Calculated properties

ZnO (P3m1), neutral point defect V(O) (site 2 of 5), 30 atoms/cell by DFT-r2SCAN -> mean outward relaxation of the nearest neighbours around the defect -0.196 Å, largest host-atom relaxation distance 0.277 Å
BiGaTeO6(11-20) surface (P312), film thickness 5.2 Å by HSEsol+SOC -> calculated E_gap 3.7 eV [experiment: bulk BiGaTeO6 (P312): band gap = 3.49 eV (298 K, UV-vis diffuse reflectance)]
GeO2(001) surface (Pnma), film thickness 12.2 Å by optB86b-vdW -> IP 7.3 eV
La2YPt2 (P4/mbm), neutral point defect Y(Pt), 30 atoms/cell by SG4 -> average DOS within approximately ±0.4 eV of the Fermi level 1.030 states/eV per atom
Sc3Se (Cmcm) by DFT-r2SCAN -> volume 21 Å³ per atom
La14InAl (P4/mmm), neutral point defect Al(i), 32-atom supercell, referenced to the pure elements by PET-OMAD-S (machine-learned potential) -> E_f -0.4 eV
Zr4Zn3Al (P4/mmm), (110) surface, 8.6 Å film by DFT-PBEsol -> average DOS within approximately ±0.2 eV of the Fermi level 0.953 states/eV per atom
OII-HfO2, point defect Na(Hf), site fraction 1/8 by DFT-r2SCAN -> substitution energy E_sub 11.4 eV
thortveitite-type Ca2As2O7(110) surface, film thickness 16.6 Å by PBEsol+D3(BJ) (remark: doubtful: the cells may differ in a second way, such as a distortion that only some of them made, so their differences needn't come from the stated change) -> conduction band minimum below the vacuum level 2.8 eV
TiZn (P4/mmm) by DFT (LDA) -> average DOS within approximately ±0.2 eV of the Fermi level 1.071 states/eV per atom, average band velocity magnitude at EF 3.055 10⁵ m/s
Rb2CaBr4(100) surface (C2/m), film thickness 12.2 Å by PET-MAD-S 1.6 (machine-learned potential) -> surface energy 0.2 J/m^2
Pt2Al (Pnma), point defect Pd(Pt) (site 2 of 2), 12.5% Pd doping by DFT-r2SCAN -> average DOS within approximately ±0.4 eV of the Fermi level 0.339 states/eV per atom